First-principles data

Within PBEsol, NaCuH2Se2 (C2) is found to have an E_f of -0.2 eV/atom.
MnFeAlAs (P21) was studied in LDA (remark: doubtful: it includes the strain energy of another functional's geometry), where its E_f equals -0.3 eV/atom.
YBa2Cu3O7 (Pmmm) was studied in PBE (remark: doubtful: it includes the strain energy of another functional's geometry), where its E_f equals -1.8 eV/atom. In the lab, YBa2Cu3O7 (Pmmm) shows a formation enthalpy of -2660 kJ/mol (solution calorimetry).
C2 Ge1 In4 (R3m) was studied in rev-vdW-DF2, where its E_f equals 0.8 eV/atom.
Within rVV10, Ge2 Mg1 O5 Pb1 (P3m1) is found to have an E_f of -1.3 eV/atom.
Within PBE, S5 Se1 Sn6 (Amm2) (remark: doubtful: it includes the strain energy of another functional's geometry) is found to have an E_f of -0.5 eV/atom.
Nb1 Si2 V1 (R-3m) was studied in revTPSS (remark: doubtful: it includes the strain energy of another functional's geometry), where its E_f equals -0.2 eV/atom.
CaSO4 (F-43m) was studied in r2SCAN (remark: doubtful: it includes the strain energy of another functional's geometry), where its E_f equals -2.3 eV/atom. In the lab, CaSO4 (insoluble anhydrite, Cmcm) shows a formation enthalpy of -1434.1 kJ/mol (298.15 K).